{"compound": "Hf2MoGa2", "space_group": "P4/mbm", "method": "r2SCAN", "volume [Å³/atom]": 17.5}
{"compound": "Fr2AgBr6", "space_group": "Fm-3m", "method": "r2SCAN", "volume [Å³/atom]": 35.1}
{"compound": "BaMn2F6", "space_group": "P-31m", "method": "PET-OMat-S (machine-learned potential)", "volume [Å³/atom]": 17.4}
{"compound": "Ca6NAsBi2", "space_group": "Fm-3m", "method": "r2SCAN", "volume [Å³/atom]": 27.9}
{"compound": "4H-tin disulfide", "space_group": "P63mc", "system": "+2% uniaxial strain along [11-20]", "method": "r²SCAN+D3(BJ)", "volume [Å³/atom]": 23.2}
{"compound": "LiCd2AlSe4", "space_group": "I-4", "method": "sX-LDA", "volume [Å³/atom]": 24.5}
{"compound": "LaSb (lanthanum antimonide)", "space_group": "P63/mmc", "method": "r2SCAN", "volume [Å³/atom]": 43.4, "expt.": "LaSb (Fm-3m): volume 34.17 Å³/atom (diffraction)"}
{"compound": "A15 Nb3Sn", "space_group": "Pm-3n", "method": "AM05", "volume [Å³/atom]": 18.3, "expt.": "volume 18.42 Å³/atom (diffraction)"}
{"compound": "ordered Au2Al0.5Ga0.5", "space_group": "Pmc21", "method": "SevenNet-0 (machine-learned potential)", "volume [Å³/atom]": 17.5}
{"compound": "ordered Ta0.75Nb0.25Ru", "space_group": "I4/mmm", "system": "+0.8% uniaxial strain along [110]", "method": "PBEsol", "volume [Å³/atom]": 15.6}
{"compound": "SrCa4MgS6", "space_group": "C2/m", "method": "SevenNet-0+D3(BJ) (machine-learned potential)", "volume [Å³/atom]": 22.3}
{"compound": "Hf5RhNi4", "space_group": "P4/mmm", "method": "r2SCAN", "volume [Å³/atom]": 16.0}
{"compound": "CeCoNiAs2", "space_group": "P4/nmm", "system": "-3.6% uniaxial strain along [110]", "method": "PBEsol", "volume [Å³/atom]": 15.4}
{"compound": "GaAl3BAs5", "space_group": "R3m", "system": "R3m order with 21% unlike pairs", "method": "PBEsol", "volume [Å³/atom]": 21.1}
{"compound": "Y4SnWS2", "space_group": "P2/m", "method": "HSE06", "volume [Å³/atom]": 23.5}
{"compound": "PbSnMgSe3", "space_group": "P21/m", "method": "SevenNet-0 (machine-learned potential)", "volume [Å³/atom]": 30.1}
{"compound": "ZnBH5", "space_group": "C2/c", "method": "r2SCAN", "volume [Å³/atom]": 8.3}
{"compound": "W6AgSe8", "space_group": "R-3", "method": "PBEsol", "volume [Å³/atom]": 19.8}
{"compound": "C6H18Cl2N2Pd", "space_group": "C2/m", "method": "r²SCAN+rVV10", "volume [Å³/atom]": 9.2, "expt.": "volume 9.79 Å³/atom (diffraction)"}
{"compound": "W5Ta", "space_group": "P4/mmm", "system": "+1% biaxial strain in the (001) plane", "method": "EAM (force field)", "volume [Å³/atom]": 16.3}
{"compound": "chalcopyrite ZnSnP2", "space_group": "I-42d", "system": "-1% biaxial strain in the (001) plane", "method": "PET-MAD-S 1.6 (machine-learned potential)", "volume [Å³/atom]": 22.4}
{"compound": "URh2Ge2", "space_group": "I4/mmm", "system": "+2.4% uniaxial strain along [100]", "method": "LDA", "volume [Å³/atom]": 16.6}
{"compound": "AgCNS", "space_group": "C2/c", "system": "-3% uniaxial strain along [100]", "method": "r2SCAN", "volume [Å³/atom]": 17.7, "expt.": "unstrained AgCNS (C2/c): volume 17.71 Å³/atom (diffraction)"}
{"compound": "MnAl12", "space_group": "Im-3", "system": "+0.75% uniaxial strain along [111]", "method": "PBEsol", "volume [Å³/atom]": 15.8}
{"compound": "YSc3In2N6", "space_group": "Amm2", "system": "-1.2% biaxial strain in the (001) plane", "method": "PET-OMAD-S (machine-learned potential)", "volume [Å³/atom]": 12.0}
{"compound": "SrHOCl", "space_group": "P63mc", "method": "HSE06", "volume [Å³/atom]": 18.8}
{"compound": "RbLiCuAs", "space_group": "P21/m", "method": "PBEsol", "volume [Å³/atom]": 25.1}
{"compound": "HfZrFe7", "space_group": "Cm", "method": "PBEsol", "volume [Å³/atom]": 13.1}
{"compound": "BaCaSnBiO6", "space_group": "F-43m", "system": "at 6 GPa", "method": "MACE-MPA-0 (machine-learned potential)", "volume [Å³/atom]": 14.8}
{"compound": "ordered HfIrCoIn0.5Ga0.5", "space_group": "P-4m2", "system": "+1% biaxial strain in the (001) plane", "method": "PET-OMat-S (machine-learned potential)", "volume [Å³/atom]": 16.2}
{"compound": "LuNb2Al4", "space_group": "I4/mmm", "system": "+1% biaxial strain in the (001) plane", "method": "vdW-DF2", "volume [Å³/atom]": 19.3}
{"compound": "TiNb2PtCu6", "space_group": "P4mm", "method": "LDA", "volume [Å³/atom]": 13.1}